| Crystal | Symmetry | System | Functional | Remark | Result | observed |
|---|---|---|---|---|---|---|
| La2Co4ZnGe3 | P-4m2 | - | GGA-PBEsol | - | elastic constant C33 159.0 GPa; elastic constant C44 60.46 GPa; Poisson's ratio (Hill) 0.367; longitudinal acoustic velocity (polycrystalline average) 4.719 km/s; transverse sound velocity vt of the polycrystalline aggregate 2.161 km/s; Debye characteristic temperature from elastic data 286.2 K | - |
| In₂Al₃As₃P₂ | R3m, no. 160 | at a pressure of 3 GPa | r²SCAN+rVV10 | - | calculated direct band gap 2.086 eV | - |
| Sc₃MgGa₂ | P4/mmm, no. 123 | - | GGA-PBEsol | without LO-TO splitting | maximum zone-center phonon frequency (no LO-TO splitting) 270 cm⁻¹ | - |
| In4NSb3 | Amm2 | - | r²SCAN | without LO-TO splitting | maximum zone-center phonon frequency (no LO-TO splitting) 439 cm⁻¹ | - |
| Gd₃GaO₆ | R3, no. 146 | - | GGA-PBEsol | - | average volume per atom 13.3 Å³ per atom | Gd3GaO6 (Cmc21): volume 13.89 Å³/atom (diffraction) |
| Pt₃Ni₂Cu | P4/mmm, no. 123 | - | r²SCAN | doubtful | average volume per atom 13.3 Å³ per atom | - |
| RbIrSe₂ | P3̄m1, no. 164 | - | GGA-PBEsol | doubtful | one-third of the trace of the high-frequency dielectric tensor 10.35; orientation-averaged phonon thermal conductivity at 300 K 8.745 W m-1 K-1; in-plane (⊥ c) lattice thermal conductivity at 300 K 11.93 W m-1 K-1; c-axis component of the lattice thermal conductivity tensor at 300 K 2.375 W m-1 K-1; isotropic average of the lattice thermal conductivity tensor at 300 K in the absence of isotopic disorder 9.041 W m-1 K-1; long-wavelength refractive index n∞ averaged over polarisation directions 3.217 | - |
| MgO2 | Pa-3 | -1.5% biaxial strain in the (001) plane, other dimensions held | PBEsol+D3(BJ) | without LO-TO splitting | maximum zone-center phonon frequency (no LO-TO splitting) 931 cm⁻¹ | - |
| elemental barium | Im3̄m, no. 229 | - | r²SCAN | - | calculated band gap 0.00 eV | band gap 0 eV (a metal, no gap) |
| SrH₂CdO₂Cl₂ | P3m1, no. 156 | - | rev-vdW-DF2 | - | average electron effective mass 0.43 m_0 | - |
| PbGe2Si5 | Cm | - | GGA-PBEsol | - | Debye characteristic temperature from elastic data 373.9 K | - |
| La2NiGe3 | Pmm2 | - | BEEF-vdW | - | DOS within ~0.2 eV of EF 0.494 states/eV per atom | - |
| CuPS₄ | P1̄, no. 2 | - | r²SCAN+D3(BJ) | - | length of lattice vector a 5.536 angstrom; cell length b 7.510 angstrom; c-axis length 7.541 angstrom; mass density 2.575 g/cc; average nearest-neighbor distance ⟨dNN⟩ 2.066 angstrom; P–neighbour distance averaged over the 4 closest atoms 2.038 angstrom | - |
| antimony monophosphide | P3̄m1, no. 164 | - | optB88-vdW | - | average volume per atom 28.8 Å³ per atom | - |
| MnCo₄Ga₃ | R3̄m, no. 166 | - | r²SCAN | - | DOS within ~0.2 eV of EF 0.538 states/eV per atom; DOS spin polarization near EF 25.60 %; highest spin magnetic moment among all atomic sites 3.362 μ_B | - |
| CdNS₃ | R3̄, no. 148 | - | HSE06+D3(BJ) | - | average volume per atom 17.5 Å³ per atom | - |
| Pd₄AuSn | C2/m, no. 12 | uniaxially strained by -0.75% along [001] | HSEsol | - | calculated band gap 0.00 eV | - |
| ordered Sn₀.₇₅Ge₀.₂₅O₂ | P4̄m2, no. 115 | at a pressure of 10 GPa | r²SCAN | without LO-TO splitting | maximum zone-center phonon frequency (no LO-TO splitting) 855 cm⁻¹ | - |
| Mg₃NiO₄ | Pm3̄m, no. 221 | uniaxially strained by +3% along [110] | r²SCAN+rVV10 | - | average volume per atom 9.3 Å³ per atom | - |
| Ta2Ru | I4/mcm | - | r²SCAN | - | out-of-plane (c-axis) ρλ product 12.26 10⁻¹⁶ Ω m² | - |
| B₃N₂P | I4̄m2, no. 119 | - | r²SCAN | - | E_form -0.59 eV/atom | - |
| Mg₂Zn₃STe₄ | R3m, no. 160 | - | PET-MAD-S 1.6 (machine-learned potential) | - | lowest q = 0 optical phonon frequency ν_opt (minus sign if imaginary) 24.50 cm⁻¹ | - |
| chalcopyrite silver indium disulfide | - | - | HSE | - | lowest q = 0 optical phonon frequency ν_opt (minus sign if imaginary) 38.79 cm⁻¹ | - |
| AuGa₄AlSb₆ | P3m1, no. 156 | - | PET-OMAD-S (machine-learned potential) | - | lowest q = 0 optical phonon frequency ν_opt (minus sign if imaginary) 17.38 cm⁻¹ | - |